- CsErZnSe3 in Cmcm, #63: r2SCAN+rVV10 and r2SCAN Frohlich constant for electrons 2.09, e⁻ polaron binding energy 45 meV, effective mass of the electron polaron 0.91 m₀, hole polaron coupling constant (Froehlich alpha) 2.23, binding energy of the hole polaron 48 meV, effective mass of the hole polaron 1.1 m₀
- Ba7In2Se6F8 in C2/m, #12: r2SCAN atomic volume 24.3 A^3/atom [observed: volume 23.82 Å³/atom (153 K, diffraction)]
- BaSrAg2P2 in P-3m1, #164: r2SCAN+rVV10 nearest-neighbour bond length d(Ag–P) 2.56 angstrom, nearest-neighbour bond length d(Sr–Ag) 3.25 angstrom, nearest-neighbour bond length d(Ba–P) 3.40 angstrom
- SrCaZnSb2 in Cmc21, #36: r2SCAN+rVV10 and r2SCAN largest thickness-shear coupling k² 9.3 %, maximum effective transverse piezoelectric stress constant of a clamped thin film 0.87 C/m², energy-harvesting figure of merit FOM_max 3.9 GPa
- Cu3PSe4 in Pmn21, #31, electrons: r2SCAN + SOC (remark: The undoped crystal's own electrons and holes change the coefficient by 10 μV/K or more up to 10¹⁸ per cm³ at 600 K and up to 10¹⁹ at 900 K, and the second set's often at heavier doping and lower temperature too. Those values hang on the gap, and on giving electrons and holes the same relaxation time. r2SCAN usually makes a gap too narrow. HSE06 gives these bands a gap of 1.02 eV) S at carrier concentration 1e+18 cm⁻³ and T = 600 K -287 uV/K, S at carrier concentration 1e+19 cm⁻³ and T = 600 K -306 uV/K, S at carrier concentration 1e+20 cm⁻³ and T = 600 K -188 uV/K, S at carrier concentration 1e+21 cm⁻³ and T = 600 K -89 uV/K
- CuCo4GaS8 in F-43m: r2SCAN phonon free energy F_ph(50 K) 51 meV per atom, phonon free energy F_ph(100 K) 50 meV per atom, phonon free energy F_ph(200 K) 40 meV per atom, phonon free energy F_ph(298 K) 22 meV per atom, phonon free energy F_ph(600 K) -74 meV per atom, phonon free energy F_ph(1000 K) -259 meV per atom
- α-KB3H8: r2SCAN mass-specific isochoric heat capacity at 298 K 1.50 J/g·K
- Ca3Hf2ZrN6 in C2/m, #12, at T = 300 K: r2SCAN κ_L 9.5 W/(m K), lattice thermal conductivity κ_pure of isotopically pure material 9.6 W/(m K), polycrystalline lattice thermal conductivity (100 nm grain size) 6.0 W/(m K), thermal diffusivity α (lattice only) 3.8 mm²/s, volumetric heat capacity at constant volume 2.51 MJ/(m³ K), heat-capacity-weighted anharmonic linewidth-to-frequency ratio in percent 2.2
- Sr2GeO4 in I4/mmm, #139, at T = 300 K: r2SCAN lattice thermal conductivity along the a axis within a single 100 nm grain 6.8 W/(m K), lattice thermal conductivity κ_L of an individual 100 nm crystallite along the b axis 6.8 W/(m K), lattice thermal conductivity along the c axis within a single 100 nm grain 4.7 W/(m K)
- BiAl2Se4 in P4/nnc, #126, at T = 600 K: r2SCAN+rVV10 Λ_median of heat-carrying phonons 28 nm, median group velocity v_g of the heat carriers 1.8 km/s, τ_median of heat-conducting phonons 20 ps
- Mg4Se3S in Pm-3m, #221, holes: HSE06 + SOC S at carrier concentration 1e+18 cm⁻³ and T = 300 K 558 uV/K, S at carrier concentration 1e+19 cm⁻³ and T = 300 K 362 uV/K, S at carrier concentration 1e+20 cm⁻³ and T = 300 K 182 uV/K, S at carrier concentration 1e+21 cm⁻³ and T = 300 K 67 uV/K
- orthorhombic SrSnO3 in Pnma, #62: r2SCAN average phonon frequency of the Sr atoms 136 cm^-1, average phonon frequency of the Sn atoms 222 cm^-1, average phonon frequency of the O atoms 400 cm^-1